In the lab, FePt (P4/mmm) shows an ordered moment of 2.8 μB (for Fe, by neutron diffraction, on a bulk sample). SCAN predicts that L10 iron platinum in #123 has a density of states within about 0.2 eV of the Fermi level of 0.578 states/eV per atom, a mean Fermi velocity of 5.696 10⁵ m/s, a spin polarisation near the Fermi level of -51.97 % and a largest spin moment on one atom of 3.218 μB.

vdW-DF2 predicts that BaAlGe in #187 has a density of states within about 0.2 eV of the Fermi level of 0.570 states/eV per atom and a mean Fermi velocity of 4.785 10⁵ m/s.